First-principles data

compound	symmetry	case	functional	remark	result	lab value
triclinic Cd1 In2 S3 Se1	P1, #1	-	r2SCAN	-	ρ 4.547 g/cm3; nearest-neighbor distance averaged over all atoms 2.506 Å; unit cell dimension a 5.763 Å; b-axis lattice constant 5.805 Å; c lattice constant 6.917 Å; average distance between Se and its 3 nearest neighbours 2.616 Å	-
monoclinic Al3 Ga1 N6 Sc2	Cm, #8	-	PET-MAD-S 1.6 (machine-learned potential)	-	atomic volume 12 Å³ per atom	-
rutile-type zirconium(IV) oxide	-	N-for-O substitution (N(O)), 1 in 16	LDA	-	total magnetic moment per cell 1 μ_B; maximum atom-resolved spin moment 0.636 μ_B	-
MgAu2Al	P63/mmc	Zn substituting for Al, 1 in 8	PBE	-	substitution energy 0.3 eV	-
GaAl	R-3m	-	PBE+D3	-	electronic DOS in a window of about ±0.2 eV centered on the Fermi energy 0.407 states/eV per atom; mean Fermi speed 14.15 10⁵ m/s	-
NbSi2C3	P3m1	-	PBEsol	-	atomic volume 12 Å³ per atom	-
orthorhombic N3 Nb2 Ta1	Amm2, #38	W-for-Ta substitution (W(Ta)), 1 in 5	optB88-vdW	doubtful: it includes the strain energy of another functional's geometry	substitution energy 1.6 eV	-
CsMgCl3	P63/mmc	(10-10) surface, 12.5 Å film	PBE0@PBE	-	computed minimum direct band gap 7.157 eV	bulk CsMgCl3 (P63/mmc): band gap = 8.5 eV
tetragonal O6 Sn1 Sr2 Zr1	I4/m, #87	-	SevenNet-0+D3(BJ) (machine-learned potential)	-	alloy formation enthalpy from the I4/mcm parent compounds SrSnO3 and SrZrO3 -19.37 meV per atom	-
tetragonal ordered Cu2Sb0.75As0.25	P4mm, #99	neutral vacant Cu site (Va(Cu)) (site 3 of 6), 24-atom cell, from the pure elements	PBEsol	-	formation energy E_f 0.2 eV	-
monoclinic In1 O7 Sc1 Si2	C2, #5	-	MACE-MPA-0 (machine-learned potential)	-	atomic volume 12 Å³ per atom	-
monoclinic Al1 Lu3 O6	Cm, #8	-	MACE-MPA-0 (machine-learned potential)	-	formation energy per atom -3.5 eV/atom	-
monoclinic Pt1 Se4 Sn1	C2/m, #12	two-dimensional (2D) nanosheet, 1 layer	vdW-DF-cx	-	electron affinity (EA) 4.7 eV	-
Mo3 Sn1	-	(0001) surface slab, about 9 Å thick, with Si for the outermost Sn	PBEsol	-	nearest-neighbor distance averaged over all atoms 2.638 Å; vertical height h between the lowest and highest atoms 6.829 Å; nearest-neighbour distance from a substitution site to the rest of the slab 2.766 Å	-
tetragonal Ni2 S2 Tl1	I4/mmm, #139	neutral Ni-on-S antisite defect (Ni(S)), 25-atom cell	PBEsol	-	average outward breathing displacement of the defect's nearest neighbours -0.286 Å; maximum atomic displacement in the host lattice 0.486 Å	-
tetragonal Ba3 Hf1 O9 Pb2	P4/mmm, #123	-	r2SCAN	doubtful: the average over energy may be far from the value at the Fermi level itself, and can even change the other way	electronic DOS in a window of about ±0.4 eV centered on the Fermi energy 0.201 states/eV per atom	-